{"formula": "Mg3Sb2", "sg": "P-3m1", "case": "-1% uniaxial strain along [11-20]", "xc": "DFT (PBEsol)", "lowest zone-center optical phonon frequency (negative if imaginary) [cm-1]": 75.30}
{"formula": "B2 AuZn", "case": "at 5 GPa", "xc": "DFT (PBEsol)", "a [Å]": 3.095, "density ρ [g/cm^3]": 14.69, "average nearest-neighbour interatomic distance [Å]": 2.681, "min. Au–1NN distance [Å]": 2.681, "longest center-to-vertex distance in the Au coordination polyhedron [Å]": 2.681, "(V − V0)/V0 [%]": -3.161, "observed": "AuZn (β' cP2, Pm-3m) at ambient pressure: a = 3.15 Å"}
{"formula": "HT-lithium cobaltate", "xc": "DFT (PBEsol)", "a [Å]": 2.815, "c lattice constant [Å]": 13.80, "density ρ [g/cm^3]": 5.149, "average nearest-neighbour interatomic distance [Å]": 1.951, "min. Co–1NN distance [Å]": 1.908, "longest center-to-vertex distance in the Co coordination polyhedron [Å]": 1.908, "observed": "a = 2.816, c = 14.05 Å (layered α-NaFeO2 type (HT), powder, hydrothermally synthesised, XRD), density = 5.05 g/cm³ (layered rhombohedral)"}
{"formula": "orthorhombic BAlN₂", "sg": "Pmc2₁, #26", "xc": "DFT (PBEsol)", "me* [m_0]": 0.69}
{"formula": "rock-salt scandium antimonide", "sg": "Fm3̄m, #225", "xc": "DFT (PBEsol)", "bulk modulus B0 [GPa]": 73, "observed": "bulk modulus = 58 GPa"}
{"formula": "Tl", "sg": "P63/mmc", "xc": "DFT (PBEsol)", "single-crystal elastic constant C13 [GPa]": 30.56, "single-crystal elastic constant C33 [GPa]": 62.93, "single-crystal elastic constant C44 [GPa]": 9.79, "Poisson's ratio νH in the Hill approximation": 0.419, "observed": "C13 = 29 GPa (single crystal, 300 K), C33 = 54.9 GPa (hexagonal, single crystal, 298 K), C44 = 7.3 GPa (hcp, 300 K), Poisson's ratio = 0.45 (α-Tl, hcp)"}
{"formula": "zircon-type YAsO4", "sg": "I41/amd", "xc": "DFT (PBEsol)", "bulk modulus B0 [GPa]": 137, "observed": "bulk modulus = 142 GPa (zircon, powder, 300 K, high-pressure XRD)"}
{"formula": "rhombohedral lanthanum aluminum oxide", "sg": "R3̄c, #167", "xc": "DFT (PBEsol)", "a [Å]": 5.353, "c lattice constant [Å]": 13.04, "density ρ [g/cm^3]": 6.583, "average nearest-neighbour interatomic distance [Å]": 2.016, "min. La–1NN distance [Å]": 2.482, "longest center-to-vertex distance in the La coordination polyhedron [Å]": 2.871, "observed": "a = 3.78 Å (perovskite), density = 6.51 g/cm³ (pseudocubic perovskite, single crystal, 298 K)"}
{"formula": "tetragonal LiBO₂ (lithium metaborate)", "sg": "I4̄2d, #122", "xc": "HSE06@PBE", "calculated electronic band gap [eV]": 9.19, "observed": "LiBO2 (P21/c): optical gap = 7.56 eV (vacuum-UV transmission cutoff)"}
{"formula": "cubic Rb₄IF₃", "sg": "Pm3̄m, #221", "xc": "r2SCAN+D3(BJ)", "remark": "doubtful: it includes the strain energy of another functional's geometry", "E_f [eV/atom]": -2.37}
{"formula": "trigonal K₂PdC₂", "sg": "P3̄m1, #164", "case": "uniaxial strain ε = +1.5% along [0001]", "xc": "DFT (PBEsol)", "remark": "doubtful", "reciprocal of the direction-averaged inverse hole effective mass [m_0]": 0.799}
{"formula": "cubic V₃Ir", "sg": "Pm3̄n, #223", "case": "constrained to the Ti₃Ir lattice", "xc": "DFT (r2SCAN)", "electronic density of states near the Fermi level (within about 0.2 eV) [states/eV per atom]": 0.630}
{"formula": "CuAl2-type CuIn₂", "xc": "DFT (PBEsol)", "remark": "without LO-TO splitting", "maximum zone-center phonon frequency (no LO-TO splitting) [cm-1]": 182}
{"formula": "cubic ordered Cd₀.₇₅Hg₀.₂₅Se", "sg": "P4̄3m, #215", "xc": "DFT (PBEsol)", "polycrystalline transverse sound velocity [km s⁻¹]": 1.532, "θD^el [K]": 168.6}
{"formula": "BP", "sg": "P-6m2", "xc": "LDA (VWN)", "remark": "doubtful", "reciprocal of the direction-averaged inverse hole effective mass [m_0]": 0.301}
{"formula": "tetragonal ordered Cs₀.₅Na₀.₅Cl", "sg": "P4/mmm, #123", "xc": "DFT-LDA", "cell volume per atom [Å^3/atom]": 32.1}
{"formula": "rutile osmium dioxide", "case": "(001) plane strained biaxially by +1%", "xc": "DFT (PBEsol)", "relative change in the (001) interplanar spacing [%]": -0.682}
{"formula": "rock-salt lead(II) telluride", "sg": "Fm3̄m, #225", "xc": "DFT (PBEsol)", "bulk modulus B0 [GPa]": 45, "observed": "bulk modulus = 41 GPa (cubic, 293 K, polycrystal average from single-crystal data)"}
{"formula": "face-centered cubic metallic lithium", "case": "(110) plane strained biaxially by +1.2%", "xc": "DFT (r2SCAN)", "cell volume per atom [Å^3/atom]": 21.2, "observed": "unstrained Li (Fm-3m): volume = 21.35 Å³/atom (diffraction)"}
{"formula": "tetragonal ScCuAs₂", "sg": "P4/nmm, #129", "xc": "PET-OMAD-S (machine-learned potential)", "bulk modulus B0 [GPa]": 99}
{"formula": "tetragonal Cd₂HgSeTe₂", "sg": "I4̄m2, #119", "xc": "DFT (r2SCAN)", "me* [m_0]": 0.04}
{"formula": "wurtzite zinc(II) sulfide", "sg": "P6₃mc, #186", "xc": "HSE06@PBE", "calculated Eg (direct) [eV]": 3.466, "observed": "band gap = 3.91 eV (2H, 2 K, gap at Gamma)"}
{"formula": "ceria (cerium(IV) oxide)", "sg": "Fm3̄m, #225", "case": "at 10 GPa", "xc": "DFT (r2SCAN)", "cell volume per atom [Å^3/atom]": 12.8, "observed": "CeO2 (Fm-3m) at ambient pressure: volume = 13.18 Å³/atom (298 K, diffraction)"}
{"formula": "rhombohedral ordered Li₂Se₀.₅S₀.₅", "sg": "R3̄m, #166", "case": "periodic 1/1 multilayer", "xc": "PET-OMat-S (machine-learned potential)", "Voigt–Reuss–Hill shear modulus [GPa]": 27.43, "Young's modulus (Voigt–Reuss–Hill average) [GPa]": 66.29, "Poisson's ratio νH in the Hill approximation": 0.208, "longitudinal wave velocity of the polycrystalline aggregate [km s⁻¹]": 5.685, "polycrystalline transverse sound velocity [km s⁻¹]": 3.451, "θD^el [K]": 444.4}